DFT results

According to LMBJ, Au2SiS3 [Cmc21] (on the lattice of Ag2SiS3) has a calculated min. direct gap of 1.938 eV. At the HISS level, Be2 F5 Rb1 [C2, #5] (+4.5% shear strain between [001] and [010]) shows a calculated energy gap of 10.50 eV. As measured, AlN (F-43m) has a smallest direct gap of 5.93 eV (film, spectroscopic ellipsometry). At the GW (G₀W₀@HSE06) level, AlN [F-43m] (+4.5% uniaxial strain along [001]) shows a calculated min. direct gap of 6.204 eV. At the r²SCAN+SOC level, Cu1 Na2 S4 Sb1 [I-42m, #121] shows a volume per atom of 24.3 A^3/atom. When unstrained CaF2 (Fm-3m) is measured, the band gap is 12.5 eV. At the LDA (VWN) level, CaF2 [Fm-3m] (+2.25% shear strain between [001] and [110]) shows a calculated energy gap of 6.99 eV. According to r2SCAN meta-GGA, dihafnium sulfide (Hf2S) [P6_3/mmc, #194] (+1.5% biaxial strain in the (0001) plane) has a calculated energy gap of 0.00 eV. At the MACE-MPA-0 (machine-learned potential) level, Mg4ZnS4Se [R3m] shows a volume per atom of 23.4 A^3/atom. At the rVV10 level, S2 Te2 Ti1 W1 [P3m1, #156] (remark: without LO-TO splitting) shows a highest phonon wavenumber at q = 0 (without LO–TO splitting) of 371 cm⁻¹. At the PET-OMat-S+D3(BJ) (machine-learned potential) level, strontium lutetium oxide (SrLu2O4) [Fd-3m, #227] shows a mean κ_lat (T = 300 K) of 10.06 W/(m·K) and an average lattice thermal conductivity of the isotopically pure crystal at 300 K of 10.07 W/(m·K). At the HSE06 hybrid DFT level, cobalt(II) telluride (CoTe) [P6_3/mmc, #194] (on the lattice of CrTe) (remark: doubtful) shows a calculated energy gap of 0.23 eV. According to r2SCAN meta-GGA, ordered Mg0.75Zn0.25O [Pm-3m, #221] (+1% biaxial strain in the (001) plane) has a volume per atom of 9.5 A^3/atom. According to DFT (PBEsol), LaYPt2B2N2 [P4mm] has a ρ(300 K) of 29.7 micro-ohm cm.